Calculated properties

* BiSb3Se3Te3 (Cm), sheet, 1 layer: PBE+D3(BJ) formation enthalpy -0.1 eV/atom
* tetragonal ordered Zn<sub>0.4</sub>Cd<sub>0.6</sub>S<sub>0.8</sub>Te<sub>0.2</sub> (I-4m2, no. 119): r2SCAN m<sub>h</sub>* (harmonic average over directions) 0.517 m0, energy of mixing ΔE<sub>mix</sub> (reference states: Zn<sub>5</sub>S<sub>4</sub>Te and Cd<sub>5</sub>S<sub>4</sub>Te, both in space group I-4m2) 15.03 meV/atom
* Tl3SiF7 (P4/mbm): RPBE (remark: doubtful) m<sub>h</sub>* (harmonic average over directions) 1.208 m0
* monoclinic intermetallic Pt<sub>2</sub>NiCd(010) surface (C2/m, no. 12), 6.9 Å film: r2SCAN (remark: doubtful: it includes the strain energy of another functional's geometry) surface energy per unit area 1.7 J m-2
* rhombohedral CSi<sub>9</sub> (R3m, no. 160): Tersoff (force field) Voigt–Reuss–Hill shear modulus 53.18 GPa, E<sub>Hill</sub> 141.8 GPa, C<sub>11</sub> 230.1 GPa, C<sub>12</sub> 110.7 GPa, C<sub>13</sub> 91.40 GPa, C<sub>33</sub> 226.0 GPa
* wurtzite aluminum phosphide(10-10) surface, 10.1 Å film: AM05 theoretical electronic band gap 1.8 eV [measured: bulk AlP (F-43m): band gap 2.49 eV]
* Si6C5Ge (Cm), Ga substituting for Si (site 2 of 6), 8.33% Ga: WC density of states within about 0.4 eV of the Fermi energy 0.058 states/eV per atom
* wurtzite GaAs (P63mc), (11-20) surface, 8.0 Å film: PBE+D4 (remark: doubtful: it includes the strain energy of another functional's geometry) surface energy per unit area 0.8 J m-2 [measured: GaAs (zinc-blende, F-43m): surface energy 0.86 J/m² ((110) face)]
* cubic ordered Mg<sub>0.75</sub>Cd<sub>0.25</sub>O (P-43m, no. 215): PBE+D3(BJ) bulk modulus 116 GPa
* orthorhombic ordered YSc<sub>2</sub>Al<sub>0.5</sub>Ga<sub>0.5</sub>N<sub>4</sub> (Cmmm, no. 65): PET-OMAD-S (machine-learned potential) volume 12 Å³/atom
* antiperovskite CSc<sub>3</sub>Sn, v<sub>Sn</sub><sup>×</sup> defect, 35-atom cell, from the pure elements: PBEsol formation enthalpy 4.9 eV
* AlGaCl6 (C2): LDA m<sub>h</sub>* (harmonic average over directions) 1.418 m0, energy of mixing ΔE<sub>mix</sub> (reference states: AlCl<sub>3</sub> and GaCl<sub>3</sub>, both in space group C2/m) 0.491 meV/atom
* rhombohedral ordered HfTa<sub>0.5</sub>Nb<sub>0.5</sub>V<sub>4</sub> (R3m, no. 160): PBE (remark: doubtful) density of states within about 0.4 eV of the Fermi energy 1.470 states/eV per atom
* trigonal CoLuSeTe(11-20) surface (P3m1, no. 156), 7.5 Å film: revPBE (remark: doubtful: it includes the strain energy of another functional's geometry) surface energy per unit area 0.7 J m-2
* Ge<sub>3</sub>PbSe<sub>6</sub>Sn<sub>2</sub>, two-dimensional structure: rSCAN (remark: doubtful: it includes the strain energy of another functional's geometry) formation enthalpy -0.3 eV/atom
* monoclinic palladium tantalum niobium sulfide (PdTaNbS<sub>6</sub>) (Cm, no. 8), two-dimensional structure, 1 layer: LDA density of states within about 0.2 eV of the Fermi energy 0.161 states/eV per atom
* orthorhombic ordered Na<sub>0.5</sub>Li<sub>0.5</sub>MgVO<sub>4</sub> (Amm2, no. 38): PBE highest Gamma-point phonon wavenumber of the calculated cell 921.8 cm^-1, energy of mixing ΔE<sub>mix</sub> (reference states: LiMgVO<sub>4</sub> and NaMgVO<sub>4</sub>, both in space group Cmcm) 15.68 meV/atom
* Ta2NbGe6 (C222): MACE-MPA-0 (machine-learned potential) bulk modulus 185 GPa
* α-quartz silica(0001) surface, 9.1 Å film: PBE+D3(BJ) (remark: doubtful: it includes the strain energy of another functional's geometry) surface energy per unit area 2.4 J m-2 [measured: SiO2 (quartz, P3121): mean surface energy 0.78 J/m² (powder)]
* monoclinic AlGaO<sub>3</sub>(001) surface, 11.2 Å film: HSE06@PBE theoretical smallest valence-to-conduction band gap at the same k-point 3.200 eV [measured: AlGaO3 (alloy, R-3c): band gap 6.45 eV (film, XPS energy-loss onset)]
* FeB-type PtY(010) surface, 4.5 Å film: PET-MAD-S 1.6 (machine-learned potential) surface energy per unit area 1.4 J m-2
* C (Fd-3m), (111) surface, 10.3 Å film, hydrogen-capped: HSE06@PBE VBM depth below vacuum 4.1 eV
* SiAl2 (I4/mmm), Ni substituting for Al, 1 in 18: LDA (remark: doubtful: it includes the strain energy of another functional's geometry) substitution energy -1.0 eV
* rhombohedral AsB<sub>2</sub>Sb(11-20) surface (R3m, no. 160), 3.5 Å film: LDA surface energy per unit area 1.2 J m-2
* Hf3Si3N8 (R3): PBEsol conduction-band effective mass 0.99 m0
* zinc blende Sn<sub>0.5</sub>Ge<sub>0.5</sub>(110) surface, 8.8 Å film, hydrogen-capped: PBE surface energy referenced to the bulk and molecular H<sub>2</sub> 0.413 J m-2
* Ge3Si3N8 (R-3m), Bi substituting for Ge, 1 in 6: PET-OMat-S (machine-learned potential) substitution energy 5.2 eV
* trigonal ordered In<sub>0.25</sub>Ga<sub>0.75</sub>Se (P3m1, no. 156), Fe<sub>Ga</sub> defect (site 2 of 3), 1 in 12: SevenNet-0+D3(BJ) (machine-learned potential) substitution energy 1.7 eV
* rock salt indium arsenide(001) surface, 17.3 Å film: PBE+D3(BJ) E<sub>vac</sub> − E<sub>F</sub> 4.6 eV [measured: InAs (F-43m): work function 4.55 eV (300 K, photoelectric emission)]
* fcc nickel(111) surface, 6.1 Å film: r2SCAN (remark: doubtful) net magnetic moment μ 0.9 Bohr magnetons per atom
* tetragonal intermetallic Mn<sub>2</sub>CoPd(110) surface (P4/mmm, no. 123), 6.2 Å film: vdW-DF2 density of states within about 0.2 eV of the Fermi energy 0.867 states/eV per atom, spin polarization near E<sub>F</sub> 12.88 %, largest atomic spin magnetic moment 3.878 μB
* InGaAlSb3 (P3m1): PBE (remark: without LO-TO splitting) top zone-centre optical mode 302 cm^-1